Computed values

GGA-PBE run on RuSc₂Pu (space group Cmmm, orthorhombic) finished: net magnetization = 0.0 μB per atom
GGA-PBE run on Cu₂SrSi₂ (space group I4/mmm, tetragonal) finished: volume = 18 A^3/atom; vs experiment: volume = 17.64 Å³/atom (diffraction)